Cs2NaIrF6 (space group Fm-3m) / PET-MAD-S 1.6 (machine-learned potential) / volume 17 Å³/atom
Ge2Bi2STe4 (space group R3m) / LDA / volume 29 Å³/atom
Ca2AuAg (space group P4/mmm) / r²SCAN / volume 24 Å³/atom
tellurium disulfide (TeS2) (space group P41212) / r²SCAN / volume 28 Å³/atom
In2Sb (space group C2/m) / GGA-PBEsol / volume 26 Å³/atom
WIn2SbO8 (space group Cmmm) / MS1 / volume 13 Å³/atom
titanium monoselenide (TiSe) (space group P-6m2) / GGA-PBEsol / volume 16 Å³/atom; vs experiment: TiSe (P63/mmc): volume 17.06 Å³/atom (diffraction)
Na2SrSiO4 (space group I-42m) / HSE / volume 13 Å³/atom
BiGaO3 (space group Pcca) / PET-OMAD-S (machine-learned potential) / volume 14 Å³/atom
Ta2CdC (space group P63/mmc) / SG4 / volume 15 Å³/atom
MgHf2Rh (space group P4mm), at 6 gigapascals / LDA / volume 17 Å³/atom
Mg2Hf2GeO8 (space group C2) / GGA-PBEsol / volume 12 Å³/atom
CaMg2Ag2 (space group I4/mmm) / MS0 / volume 23 Å³/atom
wurtzite magnesium selenide (space group P63mc) / LDA / volume 25 Å³/atom
Y3GaSe2 (space group C2/m) / PET-MAD-S 1.6 (machine-learned potential) / volume 25 Å³/atom
AlGa2PAs2 (space group I-4m2), uniaxially strained by +2% along [100] / GFN1-xTB (tight binding) / volume 23 Å³/atom
Pb3CdSTe3 (space group R3m) / GGA-PBEsol / volume 30 Å³/atom
aluminum monotelluride (AlTe) (space group Fmm2) / vdW-DF-C09 / volume 31 Å³/atom
La3LuO6 (space group P3m1), at 20 GPa / r²SCAN / volume 14 Å³/atom
SrZn3 (space group R-3m) / vdW-DF-cx / volume 22 Å³/atom
Mg3ZnO4 (space group R-3m), uniaxially strained by +1.6% along [1-100] / r²SCAN / volume 9 Å³/atom
B3N2P (space group I-4m2), at 3 gigapascals / SCAN / volume 8 Å³/atom
TaNbW2 (space group Imm2) / r²SCAN / volume 17 Å³/atom
hexagonal magnesium diboride, uniaxially strained by -3% along [11-20] / mBEEF / volume 9 Å³/atom; vs experiment: unstrained MgB2 (P6/mmm): volume 9.68 Å³/atom (diffraction)